Zn2Rh3La [P6/mmm, No. 191] | r2SCAN meta-GGA | volume per atom 17.2 Å^3/atom
GaAl7N8 [Cm] | HSE06 hybrid DFT | electron Fermi-surface complexity factor calculated with the HSE06 hybrid functional 1 | HSE06 electron effective mass along the lightest direction 0.30 m_e | effective mass m* of electrons along the axis of largest mass from the HSE06 hybrid functional 0.31 m_e | minimum vertical separation between the two lowest conduction bands near the CBM (HSE06) 0.91 eV | assured HSE06 conduction-band complexity factor 1 | assured conduction-band density of states effective mass at the HSE06 level 0.30 m_e
CrBa5N5 [C2/m, No. 12] | DD-r2SCANH with spin-orbit coupling | calculated electronic band gap 0.53 eV
monoclinic Cu2GeS3 [Cc], interstitial F | the study of a defect (r2SCAN, against HSE06's band edges) | energy of formation of the defect with the Fermi energy at the gap centre, in the growth limit that favours it 1.44 eV | interstitial formation energy at mid-gap (elemental reference) -1.84 eV
Zr3Hf5N2 (031) [Ibam, No. 72] | r2SCAN meta-GGA | surface formation energy 1.81 J m⁻²
tetragonal CdP2, Ag(Cd) defect | r2SCAN, against HSE06's band edges | depth of the defect's deepest level from the nearer band edge 0.47 eV | dopant acceptor ionisation energy from the valence-band edge 0.47 eV
monoclinic GeP | r2SCAN+rVV10 | magnetization M 0.00 μB/atom
Al5Ti3 [P4/mmm, No. 123], treated as non-magnetic | r2SCAN meta-GGA | ρ_calc 3.59 g/cm^3 | cohesive energy per atom 4.32 eV per atom | DOS at the Fermi level 0.749 per eV per atom
Ba(ClO3)2·H2O [C2/c, No. 15] | G0W0 from r2SCAN | calculated Eg (G0W0) 9.09 eV
alpha-GaN | r2SCAN meta-GGA | volume per atom 11.4 Å^3/atom [lab value: volume 11.52 Å³/atom (diffraction)]
TiCd2O4 [Fd-3m, No. 227] | DD-RSH-CAM with spin-orbit coupling | calculated electronic band gap 4.94 eV
LaKSe2 [R-3m, No. 166], start: r²SCAN | GW (G0W0 from r2SCAN) | calculated electronic band gap 3.64 eV